Calculated properties

r²SCAN run on Au-Ag-Sn compound AuAgSn2 [P21/m] finished: volume = 22 A^3/atom
GGA-PBEsol run on NiCuSbS3 [P212121], (010) surface, 7.4 Å thick finished: WF = 5.2 eV
r2SCAN+SOC run on W4STe7 [Cm], V_W[0] (site 2 of 4), 24-atom simulation cell, with respect to the elemental phases (remark: doubtful: it includes the strain energy of another functional's geometry) finished: defect formation energy = 2.2 eV
HSE run on La-Pd-Sn compound La8PdSn2, film with its surfaces parallel to the (001) planes, about 13 Å thick, orientation given in the ordered crystal's axes, with lutetium in place of the outermost lanthanum finished: electronic density of states near the Fermi level (within about 0.2 eV) = 0.655 states/eV per atom
r²SCAN run on Pd2Cr2W3MoN2 [Fmmm] finished: electronic density of states near the Fermi level (within about 0.4 eV) = 0.856 states/eV per atom, alloy formation enthalpy from the P4/mmm parent compounds Mo2CrPdN and W2CrPdN = 14.73 meV/atom
GGA-PBEsol run on rhodium germanide (Rh3Ge2) [P-3m1], V_Ge[0], 30 atoms/cell (remark: doubtful) finished: electronic density of states near the Fermi level (within about 0.4 eV) = 0.460 states/eV per atom
mBEEF run on scandium niobium silicide (ScNbSi) [I4/mmm], (100) surface, 7.7 Å thick (remark: doubtful: it includes the strain energy of another functional's geometry) finished: γ_surf = 1.9 J m-2
r2SCAN+SOC run on Pt-Cu-Al compound Pt2CuAl3 [P-4m2], Al_Pt[0] (next to 6 Al and 2 Cu), 24-atom simulation cell, with respect to the elemental phases (remark: doubtful: it includes the strain energy of another functional's geometry) finished: defect formation energy = 2.5 eV
HSE run on Al2Ta4CN [P-3m1], (11-20) surface, 6.0 Å thick finished: calculated band gap = 0.0 eV
SevenNet-l3i5 (machine-learned potential) run on niobium cobalt boride (NbCo2B2) [Cmc21] (remark: without LO-TO splitting) finished: highest-frequency Γ mode without LO–TO splitting = 676 cm^-1
r²SCAN run on zirconium nickel phosphide (Zr2NiP2) [P63/mmc], (11-20) surface, 3.7 Å thick finished: γ_surf = 1.9 J m-2
LDA run on calcium tin oxide (Ca6SnO8) [Fm-3m], H_O (6-fold site), sublattice concentration 1/16 (remark: doubtful: it includes the strain energy of another functional's geometry) finished: substitution energy E_sub = 6.7 eV
r²SCAN run on V2NAs [P63/mmc] finished: volume = 12 A^3/atom
HSE run on TiSnPt2S8 [P3m1] finished: calculated largest energy gap near the Fermi level = 0.727 eV, calculated energy gap between occupied and unoccupied states = 0.727 eV
PET-OMat-S (machine-learned potential) run on Mn-Ru-Co-Ga compound MnRuCoGa [F-43m], Co_Mn[0], 32-atom simulation cell, with respect to the elemental phases finished: defect formation energy = 0.9 eV
HSE run on Y-Sc-Rh compound YSc2Rh3 [P4/mmm] finished: electronic density of states near the Fermi level (within about 0.4 eV) = 0.298 states/eV per atom
r²SCAN run on SrLaGa2 [P-1], neutral Sr interstitial, 32-atom cell, from the pure elements finished: defect formation energy = 2.0 eV
DD-r2SCANH run on YSc3In3N7 [Cm], neutral In vacancy (site 1 of 3), 42-atom cell (remark: doubtful: the moment doesn't fit the electron count, so bands are partly filled on this k-mesh) finished: calculated largest energy gap near the Fermi level = 1.917 eV, calculated energy gap between occupied and unoccupied states = 0.000 eV, net spin magnetisation per cell = 2.5 μB, max. atomic spin moment ms = 0.554 μB
GAM run on Ag-Sn compound AgSn [I4/m], (100) surface, 15.9 Å thick finished: electronic density of states near the Fermi level (within about 0.2 eV) = 0.428 states/eV per atom
GGA-PBEsol run on PbBrI [P-62m] finished: harmonic mean of the directional hole effective masses = 0.661 m_0, Voigt–Reuss–Hill shear modulus = 7.51 GPa, Hill-averaged Young's modulus = 21.18 GPa, C11 = 45.81 GPa, C12 = 42.35 GPa, C13 = 32.91 GPa
revTPSS run on CoSb2O6 [P-31m] (remark: not the ground state) finished: max. atomic spin moment ms = 2.670 μB [experimental value: CoSb2O6 (P42/mnm): ordered moment 3.3 μB (for Co, give or take 0.2, extrapolated to 0 K, by neutron diffraction)]
rVV10 run on ZrSeTe [P21/m], two-dimensional (2D) nanosheet, number of layers: 2 finished: electronic density of states near the Fermi level (within about 0.2 eV) = 0.176 states/eV per atom
HSE run on L12 InAg3, Li_In, sublattice concentration 1/8 finished: electronic density of states near the Fermi level (within about 0.4 eV) = 0.248 states/eV per atom
HSE run on sodium aluminum selenide (NaAlSe2) [C2/c], (010) surface, 13.2 Å thick finished: calculated band gap = 3.7 eV